AuInCr4Se8 (F-43m)
functional: revPBE
largest single-site spin moment (m<sub>max</sub>): 2.777 μ_B

HfV<sub>3</sub>O<sub>8</sub> (Pm)
functional: DFT-PBEsol
remark: doubtful
largest single-site spin moment (m<sub>max</sub>): 1.108 μ_B

LiPtFeF<sub>6</sub> (P-31c)
functional: PBE+U
largest single-site spin moment (m<sub>max</sub>): 4.340 μ_B

ZnMn2Se4 (Fd-3m)
functional: DFT-PBEsol
largest single-site spin moment (m<sub>max</sub>): 3.521 μ_B

InCo<sub>3</sub>Ga<sub>2</sub>O<sub>9</sub> (Cmcm)
functional: DFT-r2SCAN
largest single-site spin moment (m<sub>max</sub>): 2.820 μ_B

VSnS<sub>4</sub>, isolated sheet, biaxial strain ε<sub>∥</sub> = +1.5%
functional: DFT-HSE06
largest single-site spin moment (m<sub>max</sub>): 1.219 μ_B

Na<sub>3</sub>Co<sub>3</sub>MnO<sub>8</sub> (R-3m)
functional: DFT-r2SCAN
largest single-site spin moment (m<sub>max</sub>): 2.920 μ_B

LaCo4Ni3O12 (Im-3)
functional: DFT-r2SCAN
largest single-site spin moment (m<sub>max</sub>): 1.650 μ_B

LaFeO<sub>3</sub> (P-3m1)
functional: AM05
largest single-site spin moment (m<sub>max</sub>): 3.981 μ_B
experiment: LaFeO3 (Pnma): ordered moment = 4.65 μB (for Fe, 43 K, neutron powder diffraction)

Rh7Ni2Zn3C3 (Pmma)
functional: DFT-PBE
largest single-site spin moment (m<sub>max</sub>): 0.550 μ_B

Pb<sub>2</sub>FeNbO<sub>6</sub> (Pmm2), antiferromagnetic order between adjacent (001) planes
functional: B3LYP
largest single-site spin moment (m<sub>max</sub>): 4.114 μ_B
experiment: PbFe0.5Nb0.5O3 (alloy, rhombohedral perovskite, R3): ordered moment = 2.55 μB (polycrystal, for Fe, 4.2 K, neutron diffraction)

Li<sub>2</sub>MnF<sub>6</sub> (P-3m1), under biaxial strain of +2% in the (0001) plane, other dimensions fixed
functional: DFT-PBEsol
largest single-site spin moment (m<sub>max</sub>): 2.731 μ_B
ΔE vs. the undeformed cell: 1.800 meV atom⁻¹
average in-plane normal stress (+ tensile, − compressive): 2.336 GPa

TiMnO4 (Pmn21)
functional: DFT-PBE
remark: not the ground state
largest single-site spin moment (m<sub>max</sub>): 2.928 μ_B

CuZn2As2O8 (P-1), +1.5% biaxial strain in the (010) plane
functional: DFT-PBEsol
largest single-site spin moment (m<sub>max</sub>): 0.595 μ_B
ΔE vs. the undeformed cell: 1.979 meV atom⁻¹
average in-plane normal stress (+ tensile, − compressive): 1.898 GPa

CdNi<sub>3</sub>O<sub>4</sub> (Pm-3m), +0.5% [111] uniaxial strain
functional: DFT (LDA)
remark: doubtful
largest single-site spin moment (m<sub>max</sub>): 0.000 μ_B

Ba<sub>2</sub>CuCo<sub>2</sub>O<sub>5</sub> (Immm)
functional: PBE+U
largest single-site spin moment (m<sub>max</sub>): 2.580 μ_B

Li<sub>2</sub>MnFeO<sub>4</sub> (P2), +1.5% [010] uniaxial strain
functional: LDA+U
largest single-site spin moment (m<sub>max</sub>): 3.757 μ_B

Cs3Mn2FeF9 (P63/mmc)
functional: DFT-r2SCAN
largest single-site spin moment (m<sub>max</sub>): 4.600 μ_B

O'3-NaNiO<sub>2</sub> (C2/m)
functional: DFT-r2SCAN
largest single-site spin moment (m<sub>max</sub>): 0.867 μ_B
experiment: ordered moment = 1 μB (monoclinic Jahn-Teller distorted layered structure, powder, for Ni, neutron diffraction)

LiMnNbO<sub>4</sub> (P4<sub>3</sub>22)
functional: PBE0
largest single-site spin moment (m<sub>max</sub>): 4.558 μ_B

NaGdO2 (I41/amd)
functional: PBEsol+U
largest single-site spin moment (m<sub>max</sub>): 6.849 μ_B

LiNiPO4 (Pnma)
functional: PBE+U
largest single-site spin moment (m<sub>max</sub>): 1.810 μ_B
experiment: ordered moment = 2.2 μB (olivine, for Ni)

W<sub>2</sub>MoReS<sub>8</sub> (P-6m2)
functional: HSE03
largest single-site spin moment (m<sub>max</sub>): 0.670 μ_B

cubic PbVO<sub>3</sub> (Pm-3m), under 12 GPa
functional: PBE+U
remark: doubtful
largest single-site spin moment (m<sub>max</sub>): 1.188 μ_B